DFT results

According to DFT (r2SCAN), the (11-20) facet of anti-CdCl2-type Cs2O in R-3m (6.2 Å film) has an ionization potential of 2.31 eV.

According to DFT (LDA), the (001) facet of B1 NaF (4.5 Å film) has an ionization potential of 7.17 eV.

At the PBE+D4 level, a (100)-oriented film of Al3N2As (about 10 Å thick (on the ordered crystal's own axes), with Sb for the outermost As) shows an ionization potential of 5.18 eV.

According to PW91, the (100) facet of Cs3BrI2 in Cmmm (9.4 Å film) has an ionization potential of 4.72 eV.

According to DFT-PBE, the (11-20) surface of KCaCO3F in P-6m2 (10.3 Å film) has an ionization potential of 5.67 eV.

According to PBE+D3, the (100) facet of gallium aluminum phosphide (GaAl2P3) in I-4m2 (7.8 Å film) has an ionization potential of 5.46 eV.

According to PBE+D3, the (110) facet of GaSb-I (17.6 Å film) has an ionization potential of 4.49 eV. When it is measured, the ionisation energy is 4.91 eV ((110) face).

At the PBEsol+D3 level, the (11-20) surface of CuPt-ordered Ga2PAs in R3m (4.0 Å film) shows an ionization potential of 5.40 eV.